crystal & symmetry & case & theory & remark & volume [Å³ per atom] & measured \\
\hline
tetragonal potassium hydrogen difluoride & - & - & GGA-PBEsol & - & 13.3 & volume = 13.68 Å³/atom (diffraction) \\
Ag3Cu3Sn2 & Pm & - & PET-OMat-S (machine-learned potential) & - & 17.1 & - \\
Hf3Si3N8 & No. 146 & - & GGA-PBE & - & 11.9 & - \\
Nb6HgSn & No. 200 & - & GGA-PBE & - & 18.7 & - \\
ilmenite-type calcium stannate & - & - & rigid-ion Morse (force field) & - & 13.4 & volume = 13.29 Å³/atom (diffraction) \\
cubic BTO & - & +1% axial strain in the [111] direction & r²SCAN & - & 13.0 & unstrained BaTiO3 (Pm-3m): volume = 12.89 Å³/atom (diffraction) \\
Ag3Sb & No. 221 & - & GGA-PBEsol & - & 18.5 & Ag3Sb (Pmm2): volume = 18.93 Å³/atom (diffraction) \\
Sm2Fe2In & No. 127 & - & GGA-PBE & - & 21.8 & - \\
inverse Heusler Mn2CoGe & - & - & GGA-PBEsol & doubtful & 11.3 & - \\
Hf3GeO8 & No. 8 & - & GGA-PBEsol & - & 13.0 & - \\
Mg3MnZn2O6 & No. 156 & P3m1 ordering, 12% unlike pairs & SevenNet-0 (machine-learned potential) & - & 12.6 & - \\
NiFe & Pm-3m & - & DFT-LDA & - & 10.7 & NiFe (P4/mmm): volume = 11.49 Å³/atom (diffraction) \\
Ti2CoCu & No. 123 & - & EAM (force field) & - & 14.4 & - \\
AuAlH4 & No. 65 & - & rev-vdW-DF2 & - & 11.0 & - \\
GaAlBN3 & No. 156 & - & PET-MAD-S 1.6 (machine-learned potential) & - & 9.2 & - \\
ordered InP0.4As0.6 & No. 160 & - & SevenNet-l3i5+D3(BJ) (machine-learned potential) & - & 27.4 & - \\
magnesium chromate & No. 63 & -1% axial strain in the [001] direction & GGA-PBEsol & - & 12.0 & unstrained MgCrO4 (Cmcm): volume = 11.78 Å³/atom (diffraction) \\
TaVS5 & No. 65 & - & PET-MAD-S 1.6 (machine-learned potential) & - & 31.6 & - \\
RuCoPdSi6 & No. 44 & - & GGA-PBEsol & - & 14.2 & - \\
cubic ruthenium ditelluride & - & - & r²SCAN & - & 22.3 & volume = 21.75 Å³/atom (diffraction) \\
simple cubic bismuth & - & - & GGA-PBE & - & 35.0 & Bi (R-3m): volume = 35.38 Å³/atom (diffraction) \\
3R-molybdenum disulphide & - & (0001)-plane biaxial strain: +1.5% & DFT-LDA & - & 17.2 & unstrained MoS2 (R3m): volume = 17.61 Å³/atom (diffraction) \\
PbGe & No. 186 & (11-20)-plane biaxial strain: +0.75% & rVV10 & - & 34.8 & - \\
NiAgAl2 & R3m & -1.5% biaxial strain in the (0001) plane & EAM (force field) & doubtful: it relaxed to a cell whose proportions differ from the given one's by over 8% & 15.3 & - \\